Computed values

At the revPBE+D3(BJ) level, SSb2SeTe (space group R3m, #160) (-0.75% biaxial strain in the (0001) plane) (remark: doubtful) shows a directionally averaged hole effective mass (harmonic mean) of 0.311 m₀.
At the PET-MAD-S 1.6 (machine-learned potential) level, C2Li3Sn (space group Imm2, #44) shows a frequency of the lowest Γ-point optical mode (negative values denote imaginary frequencies) of -155.9 1/cm.
According to GGA-PBE, delafossite CuInO2 (space group R-3m) (-2% uniaxial strain along [0001]) has a frequency of the lowest Γ-point optical mode (negative values denote imaginary frequencies) of 120.9 1/cm.
At the r²SCAN level, TaNbAsP (space group Imm2) shows a unit cell dimension a of 3.376 Å, a cell length b of 3.403 Å, a c-axis length of 11.61 Å, a mass density of 9.459 g/cm^3, a mean NN distance of 2.555 Å and a smallest first-neighbour distance of tantalum of 2.526 Å.
According to GGA-PBEsol, GeO4Zr (space group Cmmm, #65) (+2% uniaxial strain along [100]) has a maximum distance from O to its first-shell neighbors of 2.120 Å and a mean ε_trans of -0.392 %.
At the Tersoff (force field) level, Ge9Si5 (space group R3m) (-0.8% biaxial strain in the (0001) plane) shows an elastic strain energy of 1.725 meV/atom and a mean in-plane stress σ_∥ (positive = tensile) of -1.613 GPa.
At the GGA-PBE level, Ga2InAl2N5 (space group R3m) (+2% biaxial strain in the (0001) plane) shows an elastic strain energy of 12.57 meV/atom and a mean in-plane stress σ_∥ (positive = tensile) of 9.694 GPa.
At the Stillinger-Weber (force field) level, a sheet of W2Te3S (+1.5% biaxial strain in its plane) shows an elastic strain energy of 5.141 meV/atom and an average in-plane stress (tensile positive) of 1.537 N/m.
At the r²SCAN+rVV10 level, Nb2WMoS8 (space group Cm) (remark: doubtful: it includes the strain energy of another functional's geometry) shows a formation energy per atom of -1.13 eV/atom.
At the PBE+D3(BJ) level, cubic CdS (space group F-43m, #216) shows a mean atomic volume of 25.1 Å3/atom. Measurements on CdS (F-43m) find a volume of 24.81 Å³/atom (diffraction).
At the r²SCAN level, PtSi (space group Fm-3m) shows a DOS near E_F (about ±0.2 eV) of 0.393 states/eV per atom, a ⟨v_F⟩ of 10.08 10⁵ m/s and a ΔE relative to Pnma of 385.6 meV/atom.
At the HSE06@PBE level, an atomically thin sheet of BiSb5Se9 (+0.8% uniaxial strain in its plane, at right angles to a shortest lattice vector) shows a calculated direct band gap of 1.261 eV.
According to r²SCAN, O4TiW (space group Cmmm, #65) (remark: doubtful: it includes the strain energy of another functional's geometry) has a formation energy per atom of -2.62 eV/atom.
At the PET-OMAD-S (machine-learned potential) level, ordered Mg0.5Zn0.5Ag3 (space group P4/mmm, #123) shows a G_VRH of 37.76 GPa, an E_VRH of 100.6 GPa, an elastic stiffness coefficient c11 of 133.1 GPa, an elastic stiffness coefficient c12 of 83.21 GPa, an elastic stiffness coefficient c13 of 84.62 GPa and an elastic stiffness coefficient c33 of 131.4 GPa.
According to GGA-PBE, Co5Fe6Ni (space group Pmmm, #47) (+1.6% uniaxial strain along [010], other dimensions held) has a total magnetic moment per atom of 2.19 μB per atom.
At the HSEsol level, ordered Cd0.5Zn0.5S0.5Se0.5 (space group P3m1, #156) (+3.6% uniaxial strain along [0001]) shows a calculated band gap E_g of 1.35 eV. Measurements on Cd0.5Zn0.5S0.5Se0.5 (wurtzite, P63mc) find a band gap of 2.45 eV (film, 300 K, optical transmission).